{"formula": "VZrTaO6", "sg": "P42nm", "xc": "PET-OMat-S (machine-learned potential)", "bulk modulus [GPa]": 201}
{"formula": "ScVN2", "sg": "R-3m", "xc": "GGA-PBEsol", "mean atomic volume [Å^3/atom]": 10}
{"formula": "ZrMo2O8", "sg": "C2/m", "xc": "rVV10", "mean atomic volume [Å^3/atom]": 15, "lab value": "ZrMo2O8 (C2/c): volume 13.00 Å³/atom (diffraction)"}
{"formula": "Cr3Mo2WB6", "sg": "C2", "case": "on the lattice of Ta3Mo2WB6", "xc": "MS0", "DOS near EF (about ±0.4 eV) [states/eV per atom]": 0.567}
{"formula": "In5Ga2P7", "sg": "I-4m2", "xc": "PBEsol+D3(BJ)", "calculated bandgap energy [eV]": 0.8}
{"formula": "MgZn3Sn4As8", "sg": "P1", "xc": "HSE", "mean atomic volume [Å^3/atom]": 26}
{"formula": "CrW3Cu4Al4", "sg": "I4mm", "xc": "GGA-PBEsol", "mean atomic volume [Å^3/atom]": 14}
{"formula": "Y2ZnSi2", "sg": "Immm", "xc": "HSE", "DOS near EF (about ±0.2 eV) [states/eV per atom]": 0.533, "G_VRH [GPa]": 62.03, "Hill-averaged Young's modulus [GPa]": 150.2, "Hill-averaged Poisson ratio": 0.211, "speed of sound (longitudinal, polycrystalline) [km s⁻¹]": 5.887, "shear sound speed (polycrystalline) [km s⁻¹]": 3.563}
{"formula": "LiCa2PSe", "sg": "P4/mmm", "case": "(001)-plane biaxial strain: -4.5%, cell clamped out of plane", "xc": "GGA-PBEsol", "remark": "without LO-TO splitting", "highest-frequency Γ mode without LO–TO splitting [cm^-1]": 714}
{"formula": "SrNiZnAl2", "sg": "I4mm", "xc": "GGA-PBEsol", "elastic stiffness c33 [GPa]": 102.3, "elastic stiffness c44 [GPa]": 45.05, "Hill-averaged Poisson ratio": 0.297, "speed of sound (longitudinal, polycrystalline) [km s⁻¹]": 4.935, "shear sound speed (polycrystalline) [km s⁻¹]": 2.650, "Debye temperature from elastic constants [K]": 331.2}
{"formula": "ThSe2Cl2", "sg": "C2/m", "case": "(001)-plane biaxial strain: +3%", "xc": "HSE06+D3(BJ)", "mean atomic volume [Å^3/atom]": 29}
{"formula": "Zr4In3", "sg": "P6/mmm", "xc": "MACE-MPA-0 (machine-learned potential)", "G_VRH [GPa]": 50.59, "Hill-averaged Young's modulus [GPa]": 127.8, "elastic stiffness c11 [GPa]": 162.4, "elastic stiffness c12 [GPa]": 62.54, "elastic stiffness c13 [GPa]": 48.50, "elastic stiffness c33 [GPa]": 164.0}